DFT results

MgGa₂Se₄ (magnesium gallium selenide) (P4̄2m, no. 111) by DFT (PBEsol) → computed direct band gap 1.248 eV [expt.: MgGa2Se4 (defect chalcopyrite-like, tetragonal, I-4): band gap 2.96 eV (powder, 300 K, UV-Vis-NIR diffuse reflectance)]
Sn₇Ge₄Si (P3m1, no. 156) by GFN1-xTB (tight binding) → V/N 29 Å3/atom
SnIn₂S₂Te₂ (R3m, no. 160) by rVV10 → formation energy from the elements -0.4 eV/atom
ordered AlP₀.₂Sb₀.₈ (R3m, no. 160) by DFT (PBEsol) → min. optical phonon freq. at Γ (imag. as negative) 37.87 cm^-1, lattice thermal conductivity (κ_xx + κ_yy + κ_zz)/3 at 300 K 20.03 W/(m K), lattice thermal conductivity κ_⊥ (normal to c) at 300 K 21.75 W/(m K), mean κ_lat of the monoisotopic crystal at T = 300 K 20.29 W/(m K)